Li₁₀Rh₂H₇ [P3m1] was studied in r2SCAN, where its volume equals 9.3 Å³ per atom.

Within r2SCAN, BaTi₃Ga₅ [P4/mmm] is found to have a volume of 20.4 Å³ per atom.

Within r²SCAN+rVV10, MgSc₂WTe₆ [P2₁/m] is found to have a volume of 27.9 Å³ per atom.

Na2ZrS3 [C2/m] was studied in r²SCANh, where its volume equals 21.0 Å³ per atom.

Ta₃C [C2/m] (nonmagnetic calculation) was studied in r2SCAN, where its volume equals 15.0 Å³ per atom.

HfVO3 [R-3] was studied in r²SCAN+U, where its volume equals 11.8 Å³ per atom.

SrSnO [P2₁/m] was studied in r2SCAN, where its volume equals 21.8 Å³ per atom.

AuTaWTe5 [Pm] was studied in r²SCAN+rVV10, where its volume equals 27.6 Å³ per atom.

Within r2SCAN, PrZn₃MnN₄ [P3m1] is found to have a volume of 12.8 Å³ per atom.

Within r²SCAN+rVV10, Mg2CrBi [P4/nmm] is found to have a volume of 23.2 Å³ per atom.

Within HSEsol, BaAuP [P63/mmc] is found to have a volume of 24.8 Å³ per atom.

Within PBEsol, Cu₃Sb₂ [Pnma] is found to have a volume of 17.4 Å³ per atom.

Within r2SCAN, Co7Pd2S8 [R3m] is found to have a volume of 15.1 Å³ per atom.

Within r²SCAN+U, CaFeScO₄ [P2₁/c] is found to have a volume of 11.2 Å³ per atom.

Ta₃Sb₄ [C2/m] was studied in r²SCAN+rVV10, where its volume equals 21.6 Å³ per atom.

Within PBEsol, MnCrTa₂N₂ [P4mm] is found to have a volume of 10.8 Å³ per atom.

Within LDA, NaCr₅C₉Se₈ [C2/m] is found to have a volume of 15.9 Å³ per atom.

Within r2SCAN, MgTi2VN4 [P2/c] is found to have a volume of 9.5 Å³ per atom.

SiSe3 [Cc] was studied in r²SCAN+rVV10, where its volume equals 26.4 Å³ per atom.

TiAsO₃ [Pmm2] was studied in r²SCAN+U+rVV10, where its volume equals 12.3 Å³ per atom.

Sc₂BiTe [P6₃/mmc] was studied in r2SCAN, where its volume equals 26.5 Å³ per atom.

Within r2SCAN, LiHf₄As₃ [P3̄1m] is found to have a volume of 17.9 Å³ per atom.

LiAgZr₂N₂S₂ [Pm] was studied in r2SCAN, where its volume equals 16.5 Å³ per atom.

Within r2SCAN, PtSiO₄ [I4₁/a] is found to have a volume of 9.3 Å³ per atom.

When CuBr (F-43m) is measured, the volume is 23.09 Å³/atom (diffraction). gamma-CuBr was studied in r²SCAN-L, where its volume equals 22.8 Å³ per atom.

Within r²SCAN+U+rVV10, FeSeF₇ [P2₁/c] is found to have a volume of 13.6 Å³ per atom.

Within r²SCAN+U, Cs₃FeI₂Br₃F [Pc] is found to have a volume of 39.9 Å³ per atom.

Ba₂WPN₅ [Pm] was studied in r2SCAN, where its volume equals 18.6 Å³ per atom.

Measurements on Zn3(PO4)2 (C2/c) find a volume of 12.80 Å³/atom (diffraction). Zn3(PO4)2 [Cmce] was studied in r2SCAN, where its volume equals 11.2 Å³ per atom.

Within r2SCAN, Ga2V2S5 [R-3m] is found to have a volume of 19.7 Å³ per atom.

Within r2SCAN, NiPd11Tl4H3 [Pmmm] (no spin) is found to have a volume of 14.1 Å³ per atom.

Within r²SCAN+rVV10, ZrZnBi₂ [Cmc2₁] is found to have a volume of 23.9 Å³ per atom.